DFT results

When Cr23C6 [Fm-3m] is calculated with PBEsol, the cell parameter a is 10.436 angstrom. When Cr23C6 (Fm-3m) is measured, a = 10.638 Å (cubic).
When barium samarium indium telluride (Ba2SmInTe5) [Cmc2_1, orthorhombic] is calculated with r²SCAN+D3, the cell parameter a is 4.570 angstrom, the b lattice parameter is 20.339 angstrom and the unit cell dimension c is 14.207 angstrom. Experimentally, Ba2SmInTe5 (Cmc21) has a = 4.535, b = 20.151, c = 14.086 Å (153 K, diffraction, on the paper's own axes).